First-principles data

## CuRbTe (1 0 0) (space group #129), 7.1 Å slab
GGA-PBE results
computed VBM–CBM gap: 0.89 eV

## Mo4TeS3Se4, two-dimensional (2D) nanosheet
HSE06@PBE results
computed VBM–CBM gap: 1.88 eV

## Sn2Ge2Se3Te (space group Pm)
B3PW91 results
computed VBM–CBM gap: 1.43 eV

## Si3CGe2 (space group P3m1), (11-20) surface, 3.6 Å film
GGA-PBEsol results
computed VBM–CBM gap: 0.53 eV

## WCrSi4 (space group C2/m), (100) surface, 11.5 Å film
r²SCAN results
remark: doubtful
computed VBM–CBM gap: 0.00 eV

## Sc4YN5 (space group #87)
GGA-PBE results
remark: doubtful: the gap is so narrow that the bands may be crossed or inverted
computed VBM–CBM gap: 0.04 eV

## SnSiO4 (1 0 0) (space group #31), 7.4 Å slab
HSE06@PBE results
computed VBM–CBM gap: 2.24 eV

## Ga5AlAs6 (0 1 0) (space group #8), 12.2 Å slab
HSE06@PBE results
computed VBM–CBM gap: 1.57 eV

## MoWTaS6 (space group #8), two-dimensional (2D) nanosheet, 2L
r2SCAN+D3(BJ) results
computed VBM–CBM gap: 0.00 eV

## ReAgO4 (0 0 1) (space group #88), 5.8 Å slab
HSEsol results
computed VBM–CBM gap: 3.94 eV

## SnGe (1 0 0) (space group #69), 8.2 Å slab
MS2 results
computed VBM–CBM gap: 0.00 eV

## Zn3MgO4 (space group #215)
GGA-PBE results
computed VBM–CBM gap: 1.29 eV
measured: Zn3MgO4 (alloy, P63mc): band gap 3.83 eV (film, optical absorption)

## Ti3SiO8 (space group #115)
r²SCAN results
computed VBM–CBM gap: 3.89 eV

## rock-salt RbF
HSE06@PBE results
computed VBM–CBM gap: 7.79 eV
measured: band gap 10.4 eV

## GaAgS2, thin film exposing the (110) face, thickness ≈ 8 Å, indices referred to the ordered cell
HSE results
computed VBM–CBM gap: 2.76 eV

## Al4GaP5 (1 0 0) (space group #44), 7.8 Å slab
GGA-PBE results
computed VBM–CBM gap: 1.45 eV

## AlScYN3 (11-20) (space group #156), 6.4 Å slab
HSE results
computed VBM–CBM gap: 2.23 eV

## 4H-SiC (10-10), slab thickness 5.4 Å, H-passivated
HSE06@PBE results
computed VBM–CBM gap: 4.21 eV
measured: bulk SiC (4H, P63mc): band gap 3.2 eV (indirect)

## 2H-LiNbS2 (space group P63/mmc), (10-10) surface, 5.8 Å film
HSE06@PBE results
remark: doubtful: the step to a band edge, which was taken from another method's bands, may not hold here
computed VBM–CBM gap: 0.60 eV

## GeSi3 (11-20) (space group #160), slab thickness 7.8 Å, H-passivated
HSE06@PBE results
computed VBM–CBM gap: 1.84 eV

## BP, thin film exposing the (10-10) face, t ≈ 8 Å, outermost B atoms replaced with Ga
GGA-PBEsol results
computed VBM–CBM gap: 0.00 eV

## InYB2N4 (0 1 0) (space group #8), 4.3 Å slab
GGA-PBE results
computed VBM–CBM gap: 0.64 eV

## Y2O3 (0001) (space group #167), 10.1 Å slab
HSE06@PBE results
computed VBM–CBM gap: 3.79 eV
measured: bulk Y2O3 (Ia-3): band gap 5.8 eV

## SnGe3S4Se4, sheet
HSE06@PBE results
computed VBM–CBM gap: 0.85 eV

## cubic perovskite BaLiH3
HSE06@PBE results
computed VBM–CBM gap: 3.27 eV

## Pb4SnSeS4 (space group Imm2)
GGA-PBEsol results
remark: doubtful: the gap is so narrow that the bands may be crossed or inverted
computed VBM–CBM gap: 0.13 eV

## BiAgPI (11-20) (space group #160), 4.1 Å slab
HSE results
computed VBM–CBM gap: 1.32 eV

## TaAlO4 (space group #12)
HSE06@PBE results
computed VBM–CBM gap: 6.04 eV

## GeSi3O8 (space group #47)
HSE06@PBE results
computed VBM–CBM gap: 5.65 eV

## Li4GeS2O2 (space group #63)
vdW-DF results
computed VBM–CBM gap: 1.63 eV

## VSeTe (space group #164), two-dimensional (2D) nanosheet, 4L
PBE+D3(BJ) results
computed VBM–CBM gap: 0.00 eV

## GaTe (space group #160), two-dimensional (2D) nanosheet, 3L
HSE06@PBE results
computed VBM–CBM gap: 1.08 eV
measured: GaTe (C2/m): band gap 1.67 eV (nanostructure, 4 layers, room-temperature photoluminescence peak)